PBEsol run on TiNbC2 (space group R-3m), (11-20) surface, 6.2 Å film finished: work function Φ = 4.0 eV
PBE run on Sr2H3I (space group P-3m1), neutral H vacancy (12-fold site), 24-atom cell, from the pure elements finished: formation energy E_f = 0.9 eV
PBEsol run on AlBN2 (space group Pmc2_1), Ge_B center, 1 in 8 finished: net spin magnetic moment per cell = 1 μ_B, largest atomic spin magnetic moment = 0.105 μ_B
PBE run on LaY3Al8 (space group P-4m2) finished: DOS near EF (about ±0.4 eV) = 0.538 states/eV per atom, energy of mixing ΔE_mix (reference states: YAl2 and LaAl2, both in space group Fd-3m) = 13.48 meV per atom
PBE run on HfC, (001) film, about 12 Å thick, with Nb for the outermost Hf finished: work function Φ = 3.7 eV
r2SCAN+D4 run on Sb2Se3 (space group Pnma) finished: calculated band gap = 1.0 eV [measured: band gap = 1.2 eV (orthorhombic)]
HSE06 run on CdI2, atomically thin sheet finished: calculated largest Eg near the Fermi energy = 3.473 eV, calculated highest occupied to lowest unoccupied eigenvalue gap = 3.473 eV
HSE06@PBE run on ordered Al0.5Ga0.5N (space group P3m1), (11-20) surface, 9.5 Å film finished: calculated band gap = 3.5 eV
SevenNet-l3i5 (machine-learned potential) run on RuAl2 (space group I4/mmm), neutral Al-on-Ru antisite, 27-atom cell, Al-rich finished: formation energy E_f = 0.3 eV
HSE06 run on Al2AsP (space group P-4m2) (remark: doubtful: it includes the strain energy of another functional's geometry) finished: energy of mixing ΔE_mix (reference states: AlAs and AlP, both in space group F-43m) = 8.745 meV per atom
SevenNet-0 (machine-learned potential) run on TiAl3-type TaPd3 finished: atomic volume = 16 Å³/atom [measured: volume = 15.01 Å³/atom (diffraction)]
HSE06@PBE run on BiSeCl (space group Pnma), (010) surface, 8.3 Å film finished: electron affinity χ = 3.6 eV
LDA run on hcp Ru (space group P6_3/mmc), (0001) surface, 8.6 Å film finished: work function Φ = 5.4 eV [measured: work function = 5.52 eV (single crystal, (0001) face, photoemission)]
vdW-DF-C09 run on hcp Ni (space group P6_3/mmc), (0001) surface, 16.1 Å film finished: DOS near EF (about ±0.2 eV) = 1.984 states/eV per atom, near-EF spin polarization = -82.80 %, largest atomic spin magnetic moment = 0.656 μ_B
PBE+D3(BJ) run on SnS2 (space group Fd-3m) finished: Hill shear modulus = 27.93 GPa, Young's modulus (Voigt–Reuss–Hill average) = 68.44 GPa, elastic constant C11 = 66.89 GPa, elastic constant C12 = 28.80 GPa, elastic constant C44 = 36.10 GPa, Poisson's ratio (Voigt–Reuss–Hill average) = 0.225
PBE run on ordered Sn0.5Ge0.5 (space group F-43m), (110) surface, 8.8 Å film, hydrogen-capped finished: ionisation energy = 4.5 eV
PBE+D4 run on Li6ZnCl8 (space group Fm-3m) finished: calculated largest Eg near the Fermi energy = 4.456 eV, calculated highest occupied to lowest unoccupied eigenvalue gap = 4.456 eV
PBE+D3(BJ) run on SnMoSe4 (space group P2_1/m) finished: DOS near EF (about ±0.4 eV) = 0.354 states/eV per atom
r2SCAN+D4 run on CdCl2 (space group R-3m) finished: atomic volume = 25 Å³/atom [measured: volume = 24.94 Å³/atom (diffraction)]
r2SCAN run on MnCr2O4 (space group F-43m), neutral V_Cr center, 28-atom cell finished: calculated largest Eg near the Fermi energy = 1.262 eV, calculated highest occupied to lowest unoccupied eigenvalue gap = 0.049 eV [measured: undoped MnCr2O4 (Fd-3m): band gap = 2.5 eV (single crystal, 10 K, optical conductivity onset from reflectivity)]
r2SCAN+SOC run on Th2Al (space group I4/mcm) finished: DOS near EF (about ±0.2 eV) = 0.918 states/eV per atom
LDA run on Sc3CoC4 (space group Immm), (100) surface, 6.8 Å film finished: surface energy γ = 2.5 J/m2
r2SCAN+rVV10 run on rhombohedral Bi (space group R-3m), (0001) surface, 15.5 Å film (remark: doubtful) finished: work function Φ = 4.2 eV [measured: Bi (R-3m): work function = 4.22 eV (relatively uncertain, photoemission)]
PBE run on BaHfZn2 (space group P4/mmm), (110) surface, 7.5 Å film finished: DOS near EF (about ±0.2 eV) = 1.011 states/eV per atom
r2SCAN+D3(BJ) run on 1T-SnSSe, atomically thin sheet, 2 layers (remark: doubtful) finished: electron affinity χ = 5.1 eV
vdW-DF-C09 run on WSSe (space group P-6m2), neutral S vacancy (site 2 of 2), 48-atom cell, from the pure elements (remark: doubtful: it includes the strain energy of another functional's geometry) finished: formation energy E_f = 4.1 eV
PBE+D3 run on NaLaOSe (space group R3m), (11-20) surface, 12.0 Å film (remark: doubtful: it includes the strain energy of another functional's geometry) finished: surface energy γ = 0.7 J/m2
LDA run on MnZnS2 (space group P3m1), (11-20) surface, 5.8 Å film (remark: not the ground state) finished: net spin moment = 1.2 μB/atom
LDA run on BN (space group Fmm2), atomically thin sheet, 3 layers finished: energy of cleavage = 0.1 J/m2
PBE0@PBE run on ordered CdS0.1Se0.9 (space group P1) finished: calculated largest Eg near the Fermi energy = 2.151 eV, calculated highest occupied to lowest unoccupied eigenvalue gap = 2.151 eV
r2SCAN+D3(BJ) run on Al2Cu (space group Immm), (001) surface, 12.4 Å film finished: work function Φ = 4.1 eV
PET-OMat-S+D3(BJ) (machine-learned potential) run on NaNbO3 (space group R3c) finished: atomic volume = 12 Å³/atom [measured: volume = 11.93 Å³/atom (84 K, diffraction)]